Q: What does HSE06 give for the neutral point defect Oᵢ in HfRh₆Ga [P4/mmm] (32-atom cell, from the pure elements) (remark: doubtful: it includes the strain energy of another functional's geometry)?
A: The formation energy is -0.8 eV.

Q: What does r2SCAN+SOC give for the neutral point defect Sc_Bi in Sc₃P₂Bi [P6₃/mmc] (36-atom cell)?
A: The N(E) within ~0.4 eV of EF is 0.442 states/eV per atom.

Task: estimate the r²SCAN result for the point defect Br_Te in Cu₂CdGeSe₂Te₂ [Fmm2] (1 in 8).
Answer: N(E) within ~0.4 eV of EF 0.301 states/eV per atom

Q: What does HSE12+SOC give for YBiV₂O₈(100) surface [I4̄m2] (7.2 Å film)?
A: The calculated band gap is 4.8 eV.
In experiments on bulk Bi0.5Y0.5VO4 (alloy, I41/amd), the band gap is 2.7 eV (diffuse reflectance onset).

Task: estimate the r²SCAN result for V₁₁Cr(010) surface [Cmmm] (12.5 Å film).
Answer: mean nearest-neighbour (NN) spacing 2.490 Å, slab thickness d between the centres of the outermost atoms 10.35 Å and smallest interatomic separation 2.429 Å

Task: estimate the r2SCAN+SOC result for HfZrMoIr [F4̄3m].
Answer: N(E) within ~0.2 eV of EF 0.805 states/eV per atom and average Fermi velocity 3.967 10⁵ m/s

Q: What does EAM (force field) give for Pd2AuCu2 [C2/m]?
A: The min. optical phonon freq. at Γ (imag. as negative) is 99.69 cm⁻¹.

Q: What does HSE06 give for the point defect As_Ge in CuAl2-type FeGe₂ (1 in 16)?
A: The N(E) within ~0.4 eV of EF is 0.237 states/eV per atom, the near-EF spin polarization is 32.90 %, the net μ_spin per cell is 17.27 μB and the maximum atom-resolved spin moment is 2.649 μB.

Task: estimate the r²SCAN result for the point defect Zr_Hf in Hf₃N [P6₃22] (1 in 18).
Answer: N(E) within ~0.4 eV of EF 0.454 states/eV per atom

Q: What does mBEEF give for Y₃Pt₂PdIn₂Sn(010) surface [Amm2] (19.9 Å film)?
A: The E_vac − EF is 3.6 eV.

Q: What does r²SCAN give for the point defect Si_As (next to 1 Al and 3 Ga) in Ga₂Al₄N₃As₃ [P3m1] (1 in 9)?
A: The cell parameter a is 3.530 Å, the cell parameter along the c axis is 17.85 Å, the average distance from the impurity site to the 4 nearest atoms is 2.310 Å and the atomic volume change ΔΩ/Ω0 is -0.908 %.

Q: What does r2SCAN+SOC give for Ti₃Ir(110) surface [Fm3̄m] (8.8 Å film)?
A: The surface energy γ is 2.1 J/m^2.